monoclinic Fe2MgO3 (C2/m), at 3 gigapascals by N12 (remark: not the ground state) -> theoretical band gap 0.0 eV
delafossite AgAlO2 (R-3m) by LDA -> mean atomic volume 11 Å3/atom [experiment: AgAlO2 (P63/mmc): volume = 11.09 Å³/atom (diffraction)]
rhombohedral In2Au3Sc2 (R-3m), cell parameters taken from Sc2Rh3In2 by GGA-PBEsol -> theoretical band gap 0.0 eV
NaAlSe2S (Cm), on the lattice of NaTlSe2S by HSE06 -> theoretical band gap 1.4 eV
monoclinic Al2InScN4 (P2/m), under biaxial strain of +1% in the (001) plane by GGA-PBEsol -> mean atomic volume 10 Å3/atom
monoclinic Ge5Si3 (Pm), +3.6% biaxial strain in (001), no Poisson relaxation by Tersoff (force field) -> frequency of the lowest Γ-point optical mode (negative values denote imaginary frequencies) 112.8 cm-1
TaAl (P-6m2) by TM -> density of states N(E) averaged over approximately EF ± 0.2 eV 0.467 states/eV per atom, Fermi velocity averaged over the Fermi surface 6.072 10⁵ m/s
triclinic K3H3BrCl2I3 (P1) by GGA-PBEsol (remark: doubtful) -> hole eff. mass (directional harmonic avg.) 1.415 m_e
tetragonal CuRh4 (I4/m) by r²SCAN -> a-axis lattice constant 5.957 Å, c-axis lattice parameter 3.762 Å, mass per unit volume 11.82 g cm⁻³, average distance from each atom to its closest neighbor 2.648 Å, avg. distance from Cu to its 12 NNs 2.661 Å
Mn3Ge (I4/mmm), -0.5% biaxial strain in the (100) plane by LDA (remark: not the ground state) -> density of states N(E) averaged over approximately EF ± 0.2 eV 1.114 states/eV per atom, Fermi velocity averaged over the Fermi surface 2.151 10⁵ m/s, spin polarization P close to the Fermi level 8.47 %, highest spin moment of any atom 1.464 Bohr magnetons [experiment: unstrained Mn3Ge (D0_22, I4/mmm): ordered moment = 1.9 μB (for Mn, 298 K, composition Mn3.4Ge, site II)]
tetragonal PbIn (P4/mmm), cell parameters taken from InSn by PBEsol+SOC -> density of states N(E) averaged over approximately EF ± 0.2 eV 0.473 states/eV per atom, Fermi velocity averaged over the Fermi surface 10.72 10⁵ m/s
monoclinic TlNaSe2S (Cm) by SG4 -> formation enthalpy -0.4 eV per atom
zinc blende SnGe, -2.25% biaxial strain in (110), no Poisson relaxation by mBEEF -> density of states N(E) averaged over approximately EF ± 0.2 eV 0.010 states/eV per atom, energy relative to the unstrained structure 14.40 meV/atom, mean in-plane normal stress in the tension-positive convention -3.501 GPa
orthorhombic AlInPSb (Pmm2) by B3PW91 -> theoretical smallest direct gap 1.245 eV
trigonal ZnCdSSe (P3m1) by optB86b-vdW -> formation enthalpy -0.7 eV per atom
LaOs2Si2 (I4/mmm) by GGA-PBEsol -> ρph(300 K) in the ab plane 24.69 uOhm cm, c-axis electron-phonon resistivity at room temperature 10.71 uOhm cm, λ 0.290, electronic mean free path ℓ at room temperature 8.576 nm
orthorhombic In3BP3As (Amm2) by GFN1-xTB (tight binding) -> frequency of the lowest Γ-point optical mode (negative values denote imaginary frequencies) 23.96 cm-1
rhombohedral MnHgSe2 (R3m) by r²SCAN (remark: not the ground state) -> mass per unit volume 6.221 g cm⁻³, average distance from each atom to its closest neighbor 2.594 Å, a-axis lattice constant 4.283 Å, c-axis lattice parameter 41.67 Å, mean distance between the manganese site and the 4 closest atoms 2.575 Å
tetragonal SnZr2Al (I4/mmm) by r²SCAN -> theoretical band gap 0.0 eV
cubic FeBaO3, at 3 gigapascals by PBEsol+DMFT -> theoretical band gap 0.0 eV
orthorhombic PdPtTa2 (Amm2), cell parameters taken from Zr2PtPd by HSE06 -> density of states N(E) averaged over approximately EF ± 0.2 eV 0.815 states/eV per atom, Fermi velocity averaged over the Fermi surface 2.987 10⁵ m/s
triclinic CdLi2SiSeS2Te (P1) by r²SCAN -> ε∞ (isotropic average) 5.234, orientationally averaged refractive index in the long-wavelength limit 2.288
monoclinic CdZnMg2Se4 (Cm), under biaxial strain of +3% in the (010) plane by SOGGA -> mean atomic volume 26 Å3/atom
Sc2PdCuAl4 (Amm2) by r²SCAN -> density of states N(E) averaged over approximately EF ± 0.2 eV 0.287 states/eV per atom
KLu2FeS6 (R-3) by r²SCAN -> frequency of the lowest Γ-point optical mode (negative values denote imaginary frequencies) 26.67 cm-1
tetragonal TiLaLiO4 (P4/nmm) by r²SCAN -> mean atomic volume 12 Å3/atom [experiment: volume = 12.28 Å³/atom (diffraction)]
rhombohedral Cr3N2 (R-3m), -0.8% uniaxial strain parallel to [1-100] by r²SCAN+rVV10 -> mean atomic volume 9 Å3/atom
MgCu2-type Ni2Y by BLYP -> density of states N(E) averaged over approximately EF ± 0.2 eV 0.569 states/eV per atom
tetragonal Al4Ti2Hf (I4/mmm) by HSE06 -> elastic modulus C33 211.5 GPa, elastic modulus C44 70.53 GPa, Hill-averaged Poisson ratio 0.239, longitudinal sound speed in the polycrystalline material 6.459 km s⁻¹, polycrystalline transverse sound velocity 3.781 km s⁻¹, elastic Debye temperature θD 485.9 K
cubic AlYLaCd (F-43m) by HSE06 (remark: without LO-TO splitting) -> maximum zone-center phonon frequency (no LO-TO splitting) 201 cm-1
trigonal RbCsTeSe (P3m1) by GGA-PBEsol -> formation enthalpy -0.9 eV per atom
monoclinic InS (C2/m) by DD-RSH-CAM -> theoretical band gap 2.0 eV [experiment: InS (β, orthorhombic, Pnnm): band gap = 2.07 eV (indirect)]